formula  symmetry  system  functional  result  experimental value
VMoPt14  Imm2, orthorhombic  -  DFT-r2SCAN  lattice parameter a 5.510 angstrom; unit-cell edge length b 9.218 angstrom; c-axis lattice parameter 9.557 angstrom; volumetric mass density 19.69 g/cm^3; avg. NN distance rNN 2.734 angstrom  -
C17H22O5S  P1  at 1.5 GPa  rVV10  lattice parameter a 7.235 angstrom; unit-cell edge length b 7.871 angstrom; c-axis lattice parameter 8.212 angstrom; volumetric mass density 1.529 g/cm^3; avg. NN distance rNN 1.160 angstrom; d_min(S–first shell) 1.839 angstrom  C17H22O5S (P1): a = 7.61, b = 8.278, c = 8.347 Å (single crystal, 100 K, single-crystal X-ray diffraction, on the paper's own axes)
PdCuAsO  P4/nmm  +1.5% biaxial strain in the (001) plane  DFT-r2SCAN  lattice parameter a 3.976 angstrom; c-axis lattice parameter 8.460 angstrom; volumetric mass density 6.478 g/cm^3; avg. NN distance rNN 2.237 angstrom; d_min(O–first shell) 2.003 angstrom; maximum distance from O to its first-shell neighbors 2.003 angstrom  -
CdSn5O6  -  sheet  DFT-r2SCAN  lattice parameter a 4.134 angstrom; unit-cell edge length b 10.72 angstrom; avg. NN distance rNN 2.164 angstrom; z_max − z_min of the atomic positions 2.374 angstrom; d_min(Cd–first shell) 2.179 angstrom; maximum distance from Cd to its first-shell neighbors 2.216 angstrom  -
Cd2Hg3ZnS6  Cm  at 2 GPa  DFT-r2SCAN  lattice parameter a 15.11 angstrom; unit-cell edge length b 4.060 angstrom; c-axis lattice parameter 9.737 angstrom; volumetric mass density 6.255 g/cm^3; avg. NN distance rNN 2.459 angstrom; d_min(Cd–first shell) 2.518 angstrom  -
C10Br22  P-1, triclinic  -0.8% biaxial strain in the (100) plane  r2SCAN+D3(BJ)  lattice parameter a 6.555 angstrom; unit-cell edge length b 6.617 angstrom; c-axis lattice parameter 19.72 angstrom; volumetric mass density 3.933 g/cm^3; avg. NN distance rNN 1.798 angstrom; d_min(C–first shell) 1.339 angstrom  -
α-Al4SiC4  -  -2% biaxial strain in the (0001) plane  DFT-HSE06  lattice parameter a 3.204 angstrom; c-axis lattice parameter 21.79 angstrom; volumetric mass density 3.156 g/cm^3; avg. NN distance rNN 1.920 angstrom; d_min(Al–first shell) 1.881 angstrom; maximum distance from Al to its first-shell neighbors 2.111 angstrom  unstrained Al4SiC4 (hexagonal, P63mc): density 3.03 g/cm³; unstrained Al4SiC4 (hexagonal wurtzite-type Al4SiC4, P63mc): a = 3.281, c = 21.704 Å (single crystal, XRD and TEM)
Ge2S3H2  R-3, rhombohedral  at 1.5 GPa  HSE06+D3  lattice parameter a 9.431 angstrom; c-axis lattice parameter 21.03 angstrom; volumetric mass density 2.995 g/cm^3; avg. NN distance rNN 1.813 angstrom; d_min(H–first shell) 1.510 angstrom; maximum distance from H to its first-shell neighbors 1.523 angstrom  -
Al5Sb3Te3  Pmm2, orthorhombic  +1.5% biaxial strain in the (001) plane  DFT-HSE06  lattice parameter a 4.355 angstrom; unit-cell edge length b 13.07 angstrom; c-axis lattice parameter 6.082 angstrom; volumetric mass density 4.236 g/cm^3; avg. NN distance rNN 2.634 angstrom; d_min(Te–first shell) 2.566 angstrom  -
Co2PtCu4Al3  P3m1, trigonal  -  DFT-r2SCAN  lattice parameter a 4.062 angstrom; c-axis lattice parameter 10.00 angstrom; volumetric mass density 7.530 g/cm^3; avg. NN distance rNN 2.423 angstrom  -
kesterite CZTSe  -  -  DFT-r2SCAN  lattice parameter a 5.700 angstrom; c-axis lattice parameter 11.39 angstrom; volumetric mass density 5.630 g/cm^3; avg. NN distance rNN 2.441 angstrom; d_min(Zn–first shell) 2.463 angstrom; maximum distance from Zn to its first-shell neighbors 2.463 angstrom  a = 5.688 Å (tetragonal), density 5.671 g/cm³ (tetragonal, single crystal, grown by Bridgman method, X-ray density)
GaAl7P2As6  Pm, monoclinic  -  DFT-r2SCAN  lattice parameter a 6.887 angstrom; unit-cell edge length b 3.978 angstrom; c-axis lattice parameter 13.19 angstrom; volumetric mass density 3.595 g/cm^3; avg. NN distance rNN 2.417 angstrom; conventional unit-cell parameter β 100.0 degrees  -